DFT results

BaPt3O6 [Cmmm]
functional: DFT (PBEsol)
remark: without LO-TO splitting
highest Γ-point phonon frequency: 669 cm⁻¹

CaCuTeF [P4/nmm], -0.75% biaxial strain in the (001) plane
functional: SevenNet-0 (machine-learned potential)
min. optical phonon freq. at Γ (imag. as negative): 32.82 cm⁻¹

B5PAsSb3 [R3m], -0.75% biaxial strain in the (10-10) plane
functional: LAK
calculated lowest direct bandgap: 1.398 eV

Co3N [P6322], -2.25% biaxial strain in the (11-20) plane
functional: PET-OMat-S (machine-learned potential)
min. optical phonon freq. at Γ (imag. as negative): 138.4 cm⁻¹

In5N2AsSb2 [Cm]
functional: PET-MAD-S 1.6 (machine-learned potential)
bulk modulus: 67 GPa

RbKZn2Sb2 [P-3m1]
functional: DFT (PBEsol)
directional harmonic mean hole mass ⟨1/m_h*⟩⁻¹: 0.086 m0
isotropic shear modulus μ (Hill approximation): 19.22 GPa
polycrystalline Young's modulus (Hill): 46.81 GPa
elastic stiffness constant C11: 84.48 GPa
elastic stiffness constant C12: 25.97 GPa

MgCd3Te4 [P3m1], +2% uniaxial strain along [1-100]
functional: DFT (PBEsol)
min. optical phonon freq. at Γ (imag. as negative): 23.03 cm⁻¹

Pt6Cd3Ag [Pm]
functional: HSE06 hybrid DFT
calculated electronic band gap: 0.00 eV

HRhS2 [Pmn21]
functional: RPA@r²SCAN
heat of formation: -0.44 eV/atom

skippenite (Bi2Se2Te) [R-3m], +1.5% biaxial strain in the (0001) plane
functional: PET-OMat-S+D3(BJ) (machine-learned potential)
elastic strain energy: 2.099 meV/atom
mean in-plane stress (negative in compression): 0.724 GPa

Hf2NbVN2 [Pm]
functional: r2SCAN meta-GGA
heat of formation: -1.15 eV/atom

SrAgZn [P4/nmm]
functional: DFT-LDA
remark: doubtful: it includes the strain energy of another functional's geometry
heat of formation: -0.20 eV/atom

SrCa3S4 [P4/mmm], -1.5% uniaxial strain along [110]
functional: r2SCAN meta-GGA
low-frequency dielectric constant: 11.2

RhClBr2 [C2/m]
functional: r²SCAN+D3(BJ)
atomic volume: 24.9 Å^3/atom

Ba2CrSbO6 [Fm-3m], +0.75% biaxial strain in the (111) plane
functional: DFT (PBEsol)
largest local spin magnetic moment μ_spin: 2.495 μ_B
elastic strain energy: 1.512 meV/atom
mean in-plane stress (negative in compression): 2.475 GPa

Cs2AgBiCl6 double perovskite [Fm-3m], -0.8% biaxial strain in the (001) plane
functional: MACE-MPA-0 (machine-learned potential)
elastic strain energy: 0.408 meV/atom
mean in-plane stress (negative in compression): -0.260 GPa

Cs3Sc2AlSb3H3 [R3]
functional: DFT (PBEsol)
elastic stiffness constant C33: 23.37 GPa
elastic stiffness constant C44: 10.53 GPa
ν_VRH: 0.326
longitudinal sound velocity v_l (polycrystalline): 2.929 km s⁻¹
transverse acoustic velocity v_T in polycrystalline form: 1.489 km s⁻¹
elastic Debye temperature θ_D: 158.5 K

Be4Zn4S7Se [P3m1]
functional: DFT (PBEsol)
effective mass of electrons: 0.40 m0

Cs2MgH4 [I4/mmm], +0.8% uniaxial strain along [100]
functional: r2SCAN meta-GGA
atomic volume: 19.6 Å^3/atom
expt.: unstrained Cs2MgH4 (Pnma): volume 23.59 Å³/atom (diffraction)

Rb3K3OSe2 [Fmm2]
functional: r²SCAN+D3(BJ)-ATM
effective mass of electrons: 0.34 m0

Mn2InGa [P4/mmm], on the lattice of Ti2InGa
functional: HSE06 hybrid DFT
magnetic moment: 2.07 μB/atom

LiYRhBi [F-43m]
functional: HSE06 hybrid DFT
calculated electronic band gap: 0.46 eV

NaLi2YP2 [P-3m1]
functional: SCAN
calculated electronic band gap: 0.79 eV

CrNi2Ag [P4/mmm], at 2.5 GPa
functional: DFT-LDA
near-Fermi-level density of states (DOS, window half-width ≈ 0.2 eV): 0.877 states/eV per atom
Fermi-surface average of v_F: 3.378 10⁵ m/s